Calculated properties

Task: estimate the G0W0@r²SCAN result for Ba2B6O11 in Fdd2 (start: r²SCAN).
Answer: minimum direct G0W0 band gap (r2SCAN starting point) 8.67 eV and minimum direct gap minus fundamental gap from G0W0 on top of r2SCAN 0.00 eV

Task: estimate the G0W0@r²SCAN result for 3R-indium monoselenide.
Answer: minimum direct G0W0 band gap (r2SCAN starting point) 1.44 eV and minimum direct gap minus fundamental gap from G0W0 on top of r2SCAN 0.00 eV
Experimentally, it has a smallest direct gap of 1.35 eV (rhombohedral).

Task: estimate the G0W0@r²SCAN result for indium selenide bromide in #160 (start: r²SCAN).
Answer: minimum direct G0W0 band gap (r2SCAN starting point) 2.90 eV and minimum direct gap minus fundamental gap from G0W0 on top of r2SCAN 0.08 eV

Q: What does G0W0@r²SCAN give for MgSiAs2 in P21 (start: r²SCAN)?
A: The minimum direct G0W0 band gap (r2SCAN starting point) is 2.09 eV and the minimum direct gap minus fundamental gap from G0W0 on top of r2SCAN is 0.00 eV.
Experiment gives MgSiAs2 (I-42d) a band gap of 1.83 eV.

Task: estimate the G0W0@r²SCAN result for Rb6O(O2)2 in R-3.
Answer: minimum direct G0W0 band gap (r2SCAN starting point) 3.44 eV and minimum direct gap minus fundamental gap from G0W0 on top of r2SCAN 0.00 eV

Q: What does G0W0@r²SCAN give for NaSbSe₂ in #14 (start: r²SCAN)?
A: The minimum direct G0W0 band gap (r2SCAN starting point) is 1.50 eV and the minimum direct gap minus fundamental gap from G0W0 on top of r2SCAN is 0.21 eV.
When NaSbSe2 (Fm-3m) is measured, the band gap is 1.3 eV (298 K, approximate).

Q: What does G0W0@r²SCAN give for Sr₂As₂O₃Se₂ in #15 (start: r²SCAN)?
A: The minimum direct G0W0 band gap (r2SCAN starting point) is 3.94 eV and the minimum direct gap minus fundamental gap from G0W0 on top of r2SCAN is 0.09 eV.

Q: What does G0W0@r²SCAN give for lithium metaborate in #33 (start: r²SCAN)?
A: The minimum direct G0W0 band gap (r2SCAN starting point) is 11.99 eV and the minimum direct gap minus fundamental gap from G0W0 on top of r2SCAN is 0.40 eV.
Experiment gives LiBO2 (P21/c) an optical gap of 7.56 eV (vacuum-UV transmission cutoff).

Task: estimate the G0W0@r²SCAN result for cesium thallium aluminum fluoride (Cs₂TlAlF₆) in #225 (start: r²SCAN).
Answer: minimum direct G0W0 band gap (r2SCAN starting point) 9.17 eV and minimum direct gap minus fundamental gap from G0W0 on top of r2SCAN 0.25 eV

Task: estimate the G0W0@r²SCAN result for lead lanthanum oxide (Pb₂La₂O₇) in #227 (start: r²SCAN).
Answer: minimum direct G0W0 band gap (r2SCAN starting point) 2.31 eV and minimum direct gap minus fundamental gap from G0W0 on top of r2SCAN 0.00 eV

Task: estimate the G0W0@r²SCAN result for tetragonal BiOI in P4/nmm (start: r²SCAN).
Answer: minimum direct G0W0 band gap (r2SCAN starting point) 3.04 eV and minimum direct gap minus fundamental gap from G0W0 on top of r2SCAN 0.27 eV
In experiments on BiOI (P4/nmm), the smallest direct gap is 1.94 eV (298 K, optical absorption).

Task: estimate the G0W0@r²SCAN result for Cs₂TeF₆ in #225.
Answer: minimum direct G0W0 band gap (r2SCAN starting point) 7.57 eV and minimum direct gap minus fundamental gap from G0W0 on top of r2SCAN 0.12 eV

Task: estimate the G0W0@r²SCAN result for sodium scandium zirconium selenide (Na₃Sc₃Zr₂Se₁₀) in #12 (start: r²SCAN).
Answer: minimum direct G0W0 band gap (r2SCAN starting point) 1.66 eV and minimum direct gap minus fundamental gap from G0W0 on top of r2SCAN 0.06 eV

Q: What does G0W0@r²SCAN give for wurtzite beryllium telluride (start: r²SCAN)?
A: The minimum direct G0W0 band gap (r2SCAN starting point) is 4.04 eV and the minimum direct gap minus fundamental gap from G0W0 on top of r2SCAN is 0.61 eV.
In experiments on BeTe (F-43m), the smallest direct gap is 4.2 eV.

Q: What does G0W0@r²SCAN give for strontium tin telluride (Sr₂SnTe₃) in #44 (start: r²SCAN)?
A: The minimum direct G0W0 band gap (r2SCAN starting point) is 1.41 eV and the minimum direct gap minus fundamental gap from G0W0 on top of r2SCAN is 0.00 eV.

Task: estimate the G0W0@r²SCAN result for Pb₂MgTeO₆ in #146 (start: r²SCAN).
Answer: minimum direct G0W0 band gap (r2SCAN starting point) 4.88 eV and minimum direct gap minus fundamental gap from G0W0 on top of r2SCAN 0.26 eV

Q: What does G0W0@r²SCAN give for barium magnesium selenide (BaMgSe₂) in #166 (start: r²SCAN)?
A: The minimum direct G0W0 band gap (r2SCAN starting point) is 3.64 eV and the minimum direct gap minus fundamental gap from G0W0 on top of r2SCAN is 0.35 eV.

Task: estimate the G0W0@r²SCAN result for intermetallic LiZrIrSn in #216 (start: r²SCAN).
Answer: minimum direct G0W0 band gap (r2SCAN starting point) 2.46 eV and minimum direct gap minus fundamental gap from G0W0 on top of r2SCAN 0.48 eV

Task: estimate the G0W0@r²SCAN result for barium lutetium magnesium oxide (BaLu₂MgO₅) in #71.
Answer: minimum direct G0W0 band gap (r2SCAN starting point) 4.94 eV and minimum direct gap minus fundamental gap from G0W0 on top of r2SCAN 0.00 eV

Q: What does G0W0@r²SCAN give for aluminium oxychloride in #59 (start: r²SCAN)?
A: The minimum direct G0W0 band gap (r2SCAN starting point) is 9.29 eV and the minimum direct gap minus fundamental gap from G0W0 on top of r2SCAN is 0.13 eV.

Q: What does G0W0@r²SCAN give for Li3VS4 in I-42m (start: r²SCAN)?
A: The minimum direct G0W0 band gap (r2SCAN starting point) is 3.32 eV and the minimum direct gap minus fundamental gap from G0W0 on top of r2SCAN is 0.15 eV.

Q: What does G0W0@r²SCAN give for Ba₃O(CO₄) in #140?
A: The minimum direct G0W0 band gap (r2SCAN starting point) is 5.98 eV and the minimum direct gap minus fundamental gap from G0W0 on top of r2SCAN is 0.00 eV.

Task: estimate the G0W0@r²SCAN result for lanthanum erbium sulfide (LaEr₃S₆) in #11 (remark: 4f levels left out).
Answer: minimum direct G0W0 band gap (r2SCAN starting point) 2.33 eV and minimum direct gap minus fundamental gap from G0W0 on top of r2SCAN 0.00 eV

Q: What does G0W0@r²SCAN give for bertrandite (Be₄Si₂O₇(OH)₂) (start: r²SCAN)?
A: The minimum direct G0W0 band gap (r2SCAN starting point) is 9.92 eV and the minimum direct gap minus fundamental gap from G0W0 on top of r2SCAN is 0.19 eV.